Computed values

cubic ScPb₃Se₄ in Pm-3m / PBEsol / Debye temperature from elastic constants: 197.9 K
antifluorite sodium oxide / rSCAN / calculated minimum vertical band gap: 2.579 eV
NaNCO in R3m, at 8 GPa / HSE06@PBE / calculated minimum vertical band gap: 6.368 eV
NaCl-type cadmium telluride / MACE-MPA-0 (machine-learned potential) / V/N: 29.0 A^3/atom; vs experiment: CdTe (F-43m): volume = 34.01 Å³/atom (diffraction)
zinc-blende aluminum phosphide, under uniaxial strain of +2.4% in the [001] direction / PBEsol on HSE06 bands with spin–orbit coupling / isotropically averaged electron mobility μ_e at 300 K: 567.2 cm²/Vs / electron mobility parallel to the applied stress at 300 K: 719.1 cm²/Vs / mean electron mobility transverse to the applied stress at 300 K: 491.2 cm²/Vs / 300 K hole mobility μ_p, avg. over crystal directions: 148.1 cm²/Vs / longitudinal hole mobility μ_h (along the stress, T = 300 K): 130.2 cm²/Vs / mean hole mobility transverse to the applied stress at 300 K: 157.1 cm²/Vs; vs experiment: unstrained AlP (zincblende, F-43m): electron mobility = 80 cm²/(V s) (300 K, high-purity)
α-hafnium, -2% biaxial strain parallel to (0001) / PET-OMat-S (machine-learned potential) / energy relative to the unstrained structure: 11.52 meV/atom / avg. in-plane stress (+ = tension): -4.225 GPa
trigonal SrAlSiH in P3m1, biaxially strained by -2.25% in the (0001) plane, cell otherwise fixed / PET-OMat-S (machine-learned potential) / energy relative to the unstrained structure: 11.01 meV/atom / avg. in-plane stress (+ = tension): -4.306 GPa
trigonal BaGe₂ (barium digermanide) in P-3m1 / PBEsol / second-order elastic constant C13: 32.53 GPa / second-order elastic constant C33: 73.28 GPa / second-order elastic constant C44: 44.50 GPa / Poisson's ratio from the Hill-averaged bulk and shear moduli: 0.242 / longitudinal sound velocity v_l (polycrystalline): 3.934 km s⁻¹ / polycrystalline transverse sound velocity: 2.296 km s⁻¹